DFT results

| compound | symmetry | case | method | remark | result | measured |
|---|---|---|---|---|---|---|
| In$_3$GaN$_3$As | Pm, no. 6 | uniaxial strain ∥ [100]: -3.6% | r²SCAN | - | mean density of states in a window of roughly ±0.2 eV centred on E$_F$ 0.089 states/eV per atom; energy relative to the unstrained structure 12.71 meV per atom; tension-positive uniaxial stress -6.372 GPa | - |
| europium iron oxide Eu$_2$FeO$_3$ | C2/c, no. 15 | - | PBE+U | - | net magnetic moment μ 3.00 μ_B/atom | - |
| PbSi$_5$C$_6$ | P31m, no. 157 | - | GFN1-xTB (tight binding) | - | CBM effective mass 0.77 m_0 | - |
| tantalum niobium phosphide TaNb$_2$P$_3$ | Cmmm, no. 65 | - | MACE-MPA-0 (machine-learned potential) | - | atomic volume 15.9 Å³ per atom | - |
| ZnGeN$_2$ | Ima2, no. 46 | at 20 GPa | r²SCAN | - | atomic volume 10.0 Å³ per atom | ZnGeN2 (Pna21) at ambient pressure: volume = 11.40 Å³/atom (diffraction) |
| PbSnSeTe | R3m, no. 160 | under biaxial strain of -3.6% in the (0001) plane | GGA-PBEsol | - | (0001) out-of-plane strain 3.937 % | - |
| copper manganese oxide CuMn$_2$O$_3$ | I4/mmm, no. 139 | - | SevenNet-0 (machine-learned potential) | without LO-TO splitting | top zone-centre optical mode 313 1/cm | - |
| gold cobalt arsenide AuCoAs$_2$ | P-3m1, no. 164 | - | GGA-PBE | - | atomic volume 17.1 Å³ per atom | - |
| strontium lead tin oxide SrPbSn$_2$O$_6$ | Amm2, no. 38 | uniaxial strain ∥ [010]: +1.5% | MACE-MPA-0 (machine-learned potential) | - | energy relative to the unstrained structure 1.614 meV per atom; tension-positive uniaxial stress 2.434 GPa | - |
| zirconium hafnium sulfide ZrHf$_2$S$_6$ | - | sheet | r²SCAN+rVV10 | - | orientationally averaged effective hole mass (harmonic average) 0.265 m_0 | - |
| ordered Ga$_{0.75}$Al$_{0.25}$N | P-43m, no. 215 | - | GGA-PBEsol | - | cell length a 4.466 Å; D$_{calc}$ 5.446 g/cc; mean NN distance 1.915 Å | - |
| ordered MoS$_{1.5}$Se$_{0.5}$ | P3m1, no. 156 | uniaxial strain ∥ [1-100]: +1.5% | MACE-MPA-0+D3(BJ) (machine-learned potential) | - | energy relative to the unstrained structure 3.221 meV per atom; tension-positive uniaxial stress 3.714 GPa | - |
| manganese cobalt gallium silicide Mn$_3$Co$_3$GaSi | P4mm, no. 99 | - | GGA-PBEsol | - | atomic volume 11.1 Å³ per atom | - |
| MoLi$_7$ intermetallic | Fm-3m, no. 225 | - | GGA-PBEsol | doubtful | atomic volume 18.0 Å³ per atom | - |
| ordered Sc$_{0.8}$In$_{0.2}$N | Immm, no. 71 | - | LDA | - | orientationally averaged effective hole mass (harmonic average) 0.460 m_0 | - |
| B2 RhIn | - | - | PBEsol+SOC | doubtful | mean Fermi speed 3.731 10⁵ m/s | - |